Formula; Space group; System; Method; Remark; Result; experimental value
InAl4As4Sb; I-4m2; -; DFT (r2SCAN); -; mean atomic volume 25.2 Å³ per atom; -
ZrTiB2; P21/c; -; DFT (PBEsol); -; mean atomic volume 11.9 Å³ per atom; -
CuLuBaS2Se; Cmcm; -; BLYP; -; hole eff. mass (directional harmonic avg.) 0.581 m_0; -
Cr3Ba6O14; P3; -; DFT (PBEsol); -; formation energy per atom -2.53 eV/atom; -
ordered Cd0.75Mg0.125Zn0.125S0.75Se0.25; Fmm2; -; GLLB-SC; -; calculated min. direct gap 2.330 eV; -
CuThNO; P4/nmm; -; DFT (PBEsol); -; "E_onset (α = 10 μm⁻¹) 2.497 eV; R at 589 nm 30.52 %; real part of the complex refractive index at 589 nm 3.446; extinction coefficient κ (λ = 589 nm) 0.270; real part of the complex refractive index at 193 nm 2.184; extinction coefficient κ (λ = 193 nm) 2.093"; -
hübnerite (WMnO4); -; -; HSEsol; -; largest local spin magnetic moment μ_spin 4.547 μB; ordered moment = 4.5 μB (wolframite, monoclinic P2/c, for Mn, 9 K, neutron diffraction)
W4TaNbCN5; Pm; -; DFT (r2SCAN); -; mean atomic volume 10.4 Å³ per atom; -
BP; P63/mmc; +0.75% biaxial strain parallel to (0001); r2SCAN+rVV10; -; "unit-cell parameter a 3.223 Å; lattice constant c 7.901 Å; D_calc 1.952 g cm⁻³; ⟨dNN⟩ 1.861 Å; minimum first-shell coordination distance d_min of P 1.861 Å; maximum distance from P to its first-shell neighbors 1.861 Å"; unstrained BP (cubic, F-43m): density = 2.97 g/cm³
Sc3Ga2InN6; Amm2; +2% biaxial strain parallel to (001); hybrid DFT (HSE06); -; calculated Eg 1.30 eV; -
CoV11; Immm; uniaxial strain ε = +2.4% along [001]; DFT (r2SCAN); -; "electronic density of states near the Fermi level (within about 0.4 eV) 1.249 states/eV per atom; total energy per atom referenced to zero strain 2.279 meV/atom; applied uniaxial stress (σ > 0 for tension) 1.777 GPa"; -
Co2Pd2Cu; I4mm; -; r2SCAN+SOC; -; calculated Eg 0.00 eV; -
Bi2SeO6; Ccce; -; DFT (r2SCAN); -; "E_onset (α = 10 μm⁻¹) 3.982 eV; R at 589 nm 16.78 %; real part of the complex refractive index at 589 nm 2.388; extinction coefficient κ (λ = 589 nm) 0.000; real part of the complex refractive index at 193 nm 2.387; extinction coefficient κ (λ = 193 nm) 1.379"; -
C20H20S2; P-1; at 2 GPa; DFT (LDA); doubtful; hole eff. mass (directional harmonic avg.) 2.059 m_0; -
ZrHfGa4; P6/mmm; -; HSE12; -; electronic density of states near the Fermi level (within about 0.2 eV) 0.122 states/eV per atom; -
W2Mg3N6; I4/mmm; -; DFT (r2SCAN); -; "D_calc 6.572 g cm⁻³; ⟨dNN⟩ 1.955 Å; unit-cell parameter a 3.872 Å; lattice constant c 17.68 Å; first-shell ⟨d⟩ at the Mg site 2.366 Å"; -
Cs2IrF6; Fm-3m; -; LAK; -; magnetic moment per atom 0.11 μB/atom; -
CO2; Pnma; under an applied pressure of 2 GPa; HSE06+D3; doubtful: two programs disagree under rVV10; "unit-cell parameter a 8.727 Å; ΔV/V -15.50 %"; -
Mn4YBaP4; P4/mmm; -; DFT (PBEsol); -; wavenumber of the lowest-lying optical phonon at the Brillouin zone centre (negative if imaginary) 84.26 cm⁻¹; -
Mo2Ti; Fd-3m; in the unit cell of ZrMo2; DFT (PBEsol); -; electronic density of states near the Fermi level (within about 0.2 eV) 0.608 states/eV per atom; -
BiCa8AsTe4Br2; C222; -; vdW-DF-cx; doubtful: it includes the strain energy of another functional's geometry; formation energy per atom -1.69 eV/atom; -
RuAsSe; P21; -; DFT (PBEsol); -; electron effective mass m* 0.66 m_0; -
AuZrMg; P-62m; -; DFT (PBEsol); -; bulk modulus K 111 GPa; -
Ba2RuMgN; P4/mmm; -; DFT (LDA); -; electronic density of states near the Fermi level (within about 0.2 eV) 0.594 states/eV per atom; -